- TaNbO5 (space group Pmn21), (100) surface, 9.6 Å film: PBE ionization potential (IP) 6.01 eV
- BaSbBr (space group Fdd2), (010) surface, 10.2 Å film: PW91 surface energy 0.28 J/m²
- cubic ordered Sc0.75Al0.25N (space group P-43m, #215): PBE harmonic mean of the directional hole effective masses 2.011 mₑ, maximum zone-centre vibrational frequency of the computational cell 615.1 cm⁻¹, AlN–ScN mixing energy (F-43m endmembers as reference) 74.38 meV per atom
- GeSi5N8 (space group Pm), neutral N vacancy (site 5 of 8), 28-atom cell: RPBE+D3 (remark: doubtful) total magnetic moment per cell 0.499 μ_B, largest local magnetic moment (spin contribution) 0.073 μ_B
- rhombohedral SrHfC3N6 (space group R3, #146), point defect Sc(Sr), 1 in every 4 substituted: PBE total magnetic moment per cell 1 μ_B, largest local magnetic moment (spin contribution) 0.239 μ_B
- rhombohedral ordered InP0.5Sb0.5 (space group R3m, #160), neutral point defect V(Sb) (site 1 of 2), 32 atoms per supercell: PBEsol+D3 (remark: doubtful) total magnetic moment per cell 0.096 μ_B, largest local magnetic moment (spin contribution) 0.016 μ_B
- trigonal Cs5AgSe3 (space group P31m, #157), neutral point defect V(Cs) (3-fold site), 27-atom supercell, elemental reference states: LDA (remark: doubtful: it includes the strain energy of another functional's geometry) energy of formation 2.00 eV
- orthorhombic ordered Pt2Si0.5Ge0.5 (space group Cmmm, #65), neutral point defect V(Ge), 24 atoms per supercell: PBE mean radial displacement of the defect's first coordination shell (positive outward) -0.085 Å, largest atomic shift in the host crystal 0.087 Å
- Ag3In, (10-10) film, ≈8 Å thick, In → Sb substitution at the outermost In sites: PBEsol work function φ 4.56 eV
- monoclinic ZrSnSe4 (space group P2/m, #10), sheet, 1L: PBE+D3(BJ) N(E) within ~0.2 eV of E_F 0.202 states/eV per atom
- Zn2PI (space group R3m), S substituting for P, 1 in 7: PBEsol a-axis lattice constant 4.026 Å, lattice parameter c 21.33 Å, mean dopant–neighbour distance over the 4 closest atoms 2.371 Å, volumetric strain based on volume per atom -0.530 %
- (010) orthorhombic nickel monogermanide surface (space group Pnma, #62), 8.7 Å slab: PBE surface energy 1.43 J/m²
- orthorhombic Ta2NbWMo2 (space group Cmm2, #35): PBEsol N(E) within ~0.4 eV of E_F 0.681 states/eV per atom
- monoclinic W3TaMo2B2P2 (space group Pm, #6): PBEsol volume per atom 12.8 A^3/atom
- trigonal In2CS (space group P3m1, #156): rSCAN (remark: doubtful: it includes the strain energy of another functional's geometry) ΔE_f 0.11 eV atom⁻¹
- perovskite BaZrS3 (space group Pnma): PBEsol a-axis lattice constant 7.082 Å, lattice parameter b 9.935 Å, lattice parameter c 6.949 Å, theoretical density 4.412 g/cm3, ⟨d_NN⟩ 2.648 Å, closest atom–atom distance 2.523 Å; vs experiment: a = 7.076, b = 9.991, c = 7.027 Å (single crystal, 296 K, single-crystal X-ray diffraction, on the paper's own axes)
- (001) orthorhombic Ta2NbSi6 surface (space group C222, #21), 19.8 Å slab: PBE N(E) within ~0.2 eV of E_F 0.577 states/eV per atom
- InP (indium monophosphide), neutral point defect V(In), 32 atoms per supercell: PBE mean radial displacement of the defect's first coordination shell (positive outward) -0.144 Å, largest atomic shift in the host crystal 0.144 Å
- trigonal ordered HfS0.5SeTe0.5 (space group P3m1, #156): PBE+D3(BJ) ΔE_f -1.29 eV atom⁻¹
- trigonal InGaAlAs3 (space group P3m1, #156), point defect Hg(Ga), 1 in every 4 substituted: LDA calculated HOMO-LUMO gap 0.000 eV
- WMoSi4 (space group Cmmm), (100) surface, 6.8 Å film: PBE N(E) within ~0.2 eV of E_F 0.659 states/eV per atom
- rhombohedral In3Ga3PAs5 (space group R3, #146), neutral point defect As(Ga), 24 atoms per supercell: r2SCAN calculated HOMO-LUMO gap 0.122 eV
- (100) tetragonal YPtGa3 surface (space group I-4m2, #119), 8.1 Å slab: r2SCAN N(E) within ~0.2 eV of E_F 0.422 states/eV per atom
- monoclinic YSc2AlN4 (space group P2/m, #10): PBEsol G_Hill 137.8 GPa, E_VRH 336.6 GPa, maximum zone-centre vibrational frequency of the computational cell 686.5 cm⁻¹, Voigt-Reuss-Hill Poisson ratio ν_VRH 0.221, speed of sound (longitudinal, polycrystalline) 8.979 km/s, transverse sound velocity v_t of the polycrystalline aggregate 5.374 km/s